ordered Ga₀.₅Al₁.₅NP (space group P3m1) ((0001)-plane biaxial strain: +3%) was studied in vdW-DF2, where its lowest optical phonon at the zone centre (negative if imaginary) equals 91.91 cm⁻¹.
Within PET-OMAD-S (machine-learned potential), Ni₂Ga₂Al (space group P3̄m1) ((0001)-plane biaxial strain: -1%) (remark: without LO-TO splitting) is found to have a highest zone-center phonon of 373 cm⁻¹.
Within HSEsol, LiCuGa2Se2S2 (space group C2) is found to have a calculated band gap of 2.6 eV.
HfAs (space group P4/nmm) was studied in HISS (remark: doubtful: this method may have relaxed the cell to another structure than the given one; without LO-TO splitting), where its highest zone-center phonon equals 239 cm⁻¹.
LuScN₂ (space group C2/m) was studied in SevenNet-0 (machine-learned potential) (remark: without LO-TO splitting), where its highest zone-center phonon equals 642 cm⁻¹.
Within AM05, LaPdP (space group F-43m) (remark: without LO-TO splitting) is found to have a highest zone-center phonon of 196 cm⁻¹.
Within r²SCAN, MgWO₄ (magnesium tungsten oxide) (space group I4₁/a) is found to have a formation energy of -2.5 eV per atom. Experiment gives MgWO4 (monoclinic, P2/c) a formation enthalpy of -1515.9 kJ/mol (298.15 K).
ZrTi2GeO8 (space group I-4) was studied in r²SCAN (remark: without LO-TO splitting), where its highest zone-center phonon equals 786 cm⁻¹.
RbAlTe₂ (space group I4/mcm) was studied in B3PW91, where its calculated smallest direct gap equals 3.157 eV.
Cs₃F₂Br (space group P3̄m1) ((101̄0)-plane biaxial strain: -4.5%) was studied in SOGGA11, where its calculated smallest direct gap equals 5.955 eV.
Within revTPSS, TiCrIr6 (space group P4/mmm) is found to have a magnetic moment of 0.1 μB per atom.
orthorhombic vanadium(V) oxide (space group Pmmn) ((001)-plane biaxial strain: +0.5%) was studied in HSE06+BSE, where its binding energy of the lowest direct exciton equals 1.198 eV and its energy of the lowest bright exciton equals 2.947 eV.
ordered Cd₀.₆Hg₀.₄S (space group I4̄m2) was studied in GGA-PBEsol, where its formation energy equals -0.5 eV per atom.
V₅Ru (space group Cmmm) ((100)-plane biaxial strain: -1.5%) was studied in PET-OMAD-S (machine-learned potential), where its energy relative to the unstrained cell equals 5.007 meV/atom and its mean in-plane stress, positive in tension equals -4.284 GPa.
Within HSE, Ba2Sn (space group I4/mmm) (remark: doubtful: it relaxed to a cell whose proportions differ from the given one's by over 8%; without LO-TO splitting) is found to have a highest zone-center phonon of 95 cm⁻¹.
Within WC, ordered Ge₀.₁₂₅Si₀.₈₇₅ (space group P3m1) ((101̄0)-plane biaxial strain: -1%) (remark: doubtful: the gap is so narrow that the bands may be crossed or inverted) is found to have a calculated smallest direct gap of 0.688 eV.
ordered HgSn₀.₅Si₀.₅As₂ (space group I4̄) was studied in SG4, where its lowest optical phonon at the zone centre (negative if imaginary) equals 19.11 cm⁻¹.
Within PET-OMat-S (machine-learned potential), Zr₃RuZn₂ (space group P4/mmm) (remark: without LO-TO splitting) is found to have a highest zone-center phonon of 215 cm⁻¹.
Within GGA-PBEsol, Fr₃TeS (space group P6̄) is found to have a mean electronic relative permittivity of 4.516 and a long-wavelength refractive index (mean over directions) of 2.125.
ScTiFe₄ (space group F4̄3m) was studied in optB88-vdW (remark: doubtful), where its density of states within about 0.2 eV of the Fermi level equals 0.931 states/eV per atom, its spin polarisation near the Fermi level equals 8.05 % and its largest spin moment on one atom equals 1.661 μB.
Within optPBE-vdW, ordered In₀.₆Ga₀.₄As₀.₈Sb₀.₂ (space group R3m) is found to have a lowest optical phonon at the zone centre (negative if imaginary) of 27.37 cm⁻¹.
MgMoO₄ (magnesium molybdate) (space group P2₁/c) was studied in HISS, where its calculated band gap equals 7.0 eV. In experiments on MgMoO4 (C2/m), the band gap is 4.97 eV (single crystal, optical absorption edge).
LiHgBr3 (space group C2/m) (+0.5% biaxial strain in the (001) plane) was studied in HSE06+D3(BJ), where its lowest optical phonon at the zone centre (negative if imaginary) equals 16.28 cm⁻¹.
Within r²SCAN, alpha-tin(II) sulfide (under 3 GPa) is found to have a bulk modulus of 46 GPa. When SnS (Pnma) is measured, the bulk modulus is 36.6 GPa (synchrotron powder XRD under pressure).